First-principles data

According to r2SCAN, NbKO3 (Pm-3m, No. 221) has an elastic shear modulus of 125 GPa and an E-modulus of 310 GPa.

At the r2SCAN level, Pd32RhFe31 (I4/mmm, No. 139) shows an elastic shear modulus of 70 GPa and an E-modulus of 186 GPa.

At the r2SCAN level, Ir7ZnMg8F48 (R-3, No. 148) shows an elastic shear modulus of 26 GPa and an E-modulus of 61 GPa.

According to r2SCAN, Ta2MoRe (Fm-3m) has an elastic shear modulus of 124 GPa and an E-modulus of 323 GPa.

At the r²SCAN+U+rVV10 level, schafarzikite-type NiSb2O4 shows an elastic shear modulus of 20 GPa and an E-modulus of 54 GPa.

According to PBEsol, tetragonal TiPbO3 has an elastic shear modulus of 41 GPa and an E-modulus of 104 GPa. Experimentally, it has a Young's modulus of 81 GPa (298 K).

At the r2SCAN level, GaRhZr (P-62m, No. 189) shows an elastic shear modulus of 55 GPa and an E-modulus of 149 GPa.

At the r2SCAN level, IrGe32Si31 (P-43m, No. 215) shows an elastic shear modulus of 54 GPa and an E-modulus of 134 GPa.

According to r²SCAN+rVV10, Ta2Te3 (C2/m) has an elastic shear modulus of 26 GPa and an E-modulus of 65 GPa.

According to r2SCAN, CaCu5-type Ni5La (P6/mmm, No. 191) has an elastic shear modulus of 62 GPa and an E-modulus of 164 GPa. Experiment gives Ni5La (P6/mmm) a shear modulus of 59.2 GPa (ultrasound) and a Young's modulus of 162.8 GPa (0 K, resonant ultrasound).

At the r2SCAN level, skutterudite RhSb3 shows an elastic shear modulus of 60 GPa and an E-modulus of 149 GPa.

At the r²SCAN+rVV10 level, HfRb4Se4 (P42/nmc, No. 137) shows an elastic shear modulus of 6 GPa and an E-modulus of 17 GPa.